Calculated properties

| crystal | space group | case | method | calculated band gap [eV] | measured |
|---|---|---|---|---|---|
| Zn6Te5Se | P31m | - | DFT (LDA) | 0.88 | - |
| BaSnGe3O9 | P-6c2 | - | HSE06@PBE | 4.80 | - |
| trimanganese silicide | Fm-3m, No. 225 | - | LDA (VWN) | 0.00 | band gap = 0 eV (a metal, no gap) |
| RbC8 | Fddd | at 8 GPa | DFT (LDA) | 0.00 | RbC8 (Fddd) at ambient pressure: band gap = 0 eV (a metal, no gap) |
| KSn2Cl5 | I4/mcm, No. 140 | at p = 2 GPa | DFT (LDA) | 2.48 | - |
| BaPbAl4Te8 | P422, No. 89 | -1.5% biaxial strain parallel to (001) | vdW-DF-cx | 1.55 | - |
| InAlO3 | P6_3/mmc, No. 194 | -0.5% biaxial strain parallel to (0001) | HSE06@PBE | 4.04 | - |
| Al2PSb | P3m1 | on the lattice of Al2AsSb | DFT-HSE06 | 0.74 | - |
| ordered GaAs0.25Sb0.75 | R3m, No. 160 | +1.5% biaxial strain parallel to (0001) | DFT-PBEsol | 0.00 | unstrained GaAs0.25Sb0.75 (alloy, F-43m): band gap = 0.68 eV (polycrystal, 300 K, optical) |
| Fe2AsCl | P-6m2, No. 187 | - | DFT-PBEsol | 0.00 | - |
| aluminum nitride | F-43m, No. 216 | - | GW (G₀W₀@LDA) | 4.81 | band gap = 5.34 eV (zincblende) |
| indium oxide | Pbcn, No. 60 | +0.5% biaxial strain parallel to (001) | PBE0@PBE | 3.09 | unstrained In2O3 (cubic, Ia-3): band gap = 2.8 eV |
| Sn2Pt2S7Se | P3m1 | - | DFT-HSE06 | 1.22 | - |
| ordered In0.5Al0.5N | P3m1, No. 156 | +3% biaxial strain parallel to (0001) | HSE06@PBE | 1.79 | In0.5Al0.5N (alloy, wurtzite, P63mc): optical gap = 2.56 eV (film, sputtered on sapphire, degenerate n-type 10^20-10^21 cm-3, Burstein-Moss shifted) |
| CuAu-ordered Ga0.5Al0.5N | P-4m2, No. 115 | under +1.5% shear between [110] and [001] | GW (G₀W₀@PBE) | 4.05 | - |
| polar orthorhombic zirconia | - | - | DFT-r2SCAN | 4.40 | ZrO2 (P21/c): band gap = 5.5 eV |
| hafnium silicate | F-43m, No. 216 | - | rSCAN | 5.32 | HfSiO4 (amorphous): band gap = 6.0 eV |
| Sc2Ti2Se7 | C2/m, No. 12 | - | DFT-HSE06 | 0.93 | - |
| titanium dioxide | P3_221, No. 154 | - | PBE0 | 5.81 | TiO2 (anatase, I41/amd): band gap = 3.23 eV |
| CaGa2Al2 | Imm2, No. 44 | using the SrGa2Al2 cell parameters | DFT-PBE | 0.00 | - |
| NbRu2Al | P4/mmm, No. 123 | under +2.25% shear between [110] and [001] | DFT-PBE | 0.00 | - |
| WMoTe4 | P-6m2 | +4.5% biaxial strain in the (0001) plane, other dimensions held | GW (G₀W₀@LDA) | 0.69 | - |
| ScZnInO4 | R3m, No. 160 | +1.5% biaxial strain parallel to (11-20) | DFT-r2SCAN | 2.17 | - |
| YTaO4 | P21 | +1.12% shear strain between [001] and [010] | DFT-PBE | 3.01 | unstrained YTaO4 (phase not stated): optical gap = 5.1 eV (absorbance spectrum) |
| ordered SnS0.2Se0.4Te0.4 | Imm2, No. 44 | +1% biaxial strain parallel to (100) | DFT-PBEsol | 0.00 | - |
| chromium(III) fluoride | R-3c, No. 167 | ferromagnetically ordered | PBEsol+U | 2.36 | - |
| Mg3InGaO6 | R3m, No. 160 | -4.5% [0001] uniaxial strain | DFT-PBEsol | 1.89 | - |
| WSTe | R3m | - | PBE0@PBE | 1.51 | - |
| Sc2Hf2Al3 | P6/mmm, No. 191 | - | WC | 0.00 | - |
| HfSnO4 | P2/c, No. 13 | - | rev-vdW-DF2 | 3.08 | - |
| Ta2O5 | Pmmn | - | mBJ | 3.58 | Ta2O5 (Amm2): band gap = 4.0 eV (powder, diffuse reflectance) |
| ordered K0.5Na0.5Ta0.5Nb0.5O3 | Pmmm, No. 47 | - | HSE06@PBE | 3.66 | - |